{"compound": "rhombohedral LiNi4Sb2", "space_group": "R-3m", "method": "MACE-MPA-0 (machine-learned potential)", "elastic constant C11 [GPa]": 142.9, "elastic constant C12 [GPa]": 83.92, "elastic constant C13 [GPa]": 47.38, "elastic constant C33 [GPa]": 79.34, "elastic constant C44 [GPa]": 15.67}
{"compound": "tetragonal La2Lu2In2O", "space_group": "I4/mmm", "method": "PBEsol", "bulk modulus [GPa]": 66}
{"compound": "orthorhombic CO2", "space_group": "Pbcn", "method": "MACE-MPA-0+D3(BJ) (machine-learned potential)", "volume [Å³ per atom]": 17.5, "experiment": "CO2 (Pa-3): volume = 14.82 Å³/atom (150 K, diffraction)"}
{"compound": "triclinic tetrathiafulvalene (C6H4S4)", "system": "at 1.5 GPa", "method": "HSE06+D3", "volume [Å³ per atom]": 13.3, "experiment": "C6H4S4 (P-1) at ambient pressure: volume = 14.46 Å³/atom (100 K, diffraction)"}